In4AlPSb4 (R3m, no. 160), on the lattice of Ga4AlPSb4 by HSE06 (remark: doubtful) -> computed electronic band gap 0.3 eV
Sr2CaS3 (P-3m1) by PBEsol -> computed electronic band gap 2.2 eV
CdPbPAs (I2_12_12_1, no. 24) by PBEsol+D3(BJ) -> computed electronic band gap 0.0 eV
LiCaAs (P-6m2) by GW (G0W0@PBEsol) -> computed electronic band gap 0.8 eV
ordered ZnS0.25Se0.75 (P3m1, no. 156), at 6 GPa by mTASK -> computed electronic band gap 3.4 eV
Ba2SrCaCu (P4/mmm, no. 123), on the lattice of Ba2SrCaAg by HISS+SOC -> computed electronic band gap 0.0 eV
TiWZn4 (P4/mmm, no. 123) by WC -> computed electronic band gap 0.0 eV
Sn3S2Se4 (P-3m1, no. 164) by PBE0 -> computed electronic band gap 2.1 eV
Na2SbInTe4 (P2/m, no. 10) by PBEsol -> computed electronic band gap 0.0 eV
LiSb3O4F2 (Amm2, no. 38) by HSE06 -> computed electronic band gap 3.5 eV
wurtzite ZnTe by HSE06 -> computed electronic band gap 2.2 eV; vs experiment: ZnTe (P63mc): band gap 2.3 eV (nanostructure, micro-photoluminescence of single nanowires at room temperature)
Pt5Ag (Cmmm) by HSE06 -> computed electronic band gap 0.0 eV
ordered In0.5Ga0.5P (Cm, no. 8) by PBEsol -> computed electronic band gap 0.9 eV; vs experiment: In0.5Ga0.5P (alloy, F-43m): band gap 1.98 eV
MgCdZnS3 (R3m), +2% uniaxial strain along [11-20], other dimensions held by HSE12s -> computed electronic band gap 2.9 eV
Rb2Be2BrCl5 (Cm) by GW (G0W0@HSE06) -> computed electronic band gap 7.9 eV
PtTe2 (Fd-3m, no. 227) by MVS -> computed electronic band gap 0.4 eV; vs experiment: PtTe2 (1T monolayer, P-3m1): band gap 0.51 eV (monolayer, film, scanning tunneling spectroscopy)
BSi2P (I-42d, no. 122), at 8 GPa by HSE06 -> computed electronic band gap 0.8 eV
La2AgCu3 (Pmm2, no. 25) by WC -> computed electronic band gap 0.0 eV
NbMoS3Se (P3m1, no. 156) by GFN1-xTB (tight binding) (remark: doubtful: it relaxed to a cell whose proportions differ from the given one's by over 8%) -> computed electronic band gap 0.0 eV
B4P2AsSb (Pmm2, no. 25), at 10 GPa by r2SCAN -> computed electronic band gap 0.7 eV
Sc3ZnGa3Ge2 (P-62m, no. 189) by HSE06 -> computed electronic band gap 0.0 eV
ZrCu2Ga (P63/mmc) by HSE06 -> computed electronic band gap 0.0 eV
Y3ScO6 (R-3, no. 148), +2% uniaxial strain along [11-20] by r2SCAN -> computed electronic band gap 5.2 eV
MgRh2In (Fm-3m) by HISS -> computed electronic band gap 0.0 eV